Task: estimate the r²SCAN result for ZnAl2Se4 [I-4].
Answer: maximum phonon wavenumber 399 cm⁻¹, highest Γ-point LO phonon wavenumber 399 cm⁻¹, average phonon frequency 196 cm⁻¹, Debye temperature from the first moment of the phonon density of states 377 K, maximum phonon gap 97 cm⁻¹ and ZPE 36.5 meV per atom

Q: What does r²SCAN+U give for CrNbO4 [I41md]?
A: The maximum phonon wavenumber is 830 cm⁻¹, the average phonon frequency is 393 cm⁻¹, the Debye temperature from the first moment of the phonon density of states is 754 K, the maximum phonon gap is 12 cm⁻¹, the ZPE is 73.1 meV per atom and the specific heat cv at 298 K is 0.526 kJ/(kg K).

Q: What does r²SCAN+U give for ZnNiTiO4 [Imma]?
A: The maximum phonon wavenumber is 727 cm⁻¹, the highest Γ-point LO phonon wavenumber is 727 cm⁻¹, the average phonon frequency is 358 cm⁻¹, the Debye temperature from the first moment of the phonon density of states is 687 K, the maximum phonon gap is 10 cm⁻¹ and the ZPE is 66.6 meV per atom.

Q: What does r²SCAN+rVV10 give for I-Cu2WS4?
A: The maximum phonon wavenumber is 462 cm⁻¹, the average phonon frequency is 225 cm⁻¹, the Debye temperature from the first moment of the phonon density of states is 431 K, the maximum phonon gap is 142 cm⁻¹, the ZPE is 41.8 meV per atom and the specific heat cv at 298 K is 0.352 kJ/(kg K).

Q: What does r²SCAN give for SrMgGe [P4/nmm] (remark: may be too low, without LO-TO splitting)?
A: The maximum phonon wavenumber is 286 cm⁻¹.

Task: estimate the r²SCAN+U result for γ-LiFeO2 [I41/amd].
Answer: maximum phonon wavenumber 646 cm⁻¹, highest Γ-point LO phonon wavenumber 645 cm⁻¹, average phonon frequency 362 cm⁻¹, Debye temperature from the first moment of the phonon density of states 694 K, maximum phonon gap 0 cm⁻¹ and ZPE 67.3 meV per atom
Experimentally, LiFeO2 (alloy, Fm-3m) has a Debye temperature of 592 K (calorimetric, T³ term of low-temperature heat capacity).

Q: What does r²SCAN give for ordered In0.5Ga0.5F2 [C2/c]?
A: The maximum phonon wavenumber is 599 cm⁻¹, the average phonon frequency is 243 cm⁻¹, the Debye temperature from the first moment of the phonon density of states is 466 K, the maximum phonon gap is 0 cm⁻¹, the ZPE is 45.2 meV per atom and the specific heat cv at 298 K is 0.498 kJ/(kg K).

Task: estimate the r²SCAN result for Bi2RuO6 [P42/mnm] (remark: may be too low, without LO-TO splitting).
Answer: maximum phonon wavenumber 649 cm⁻¹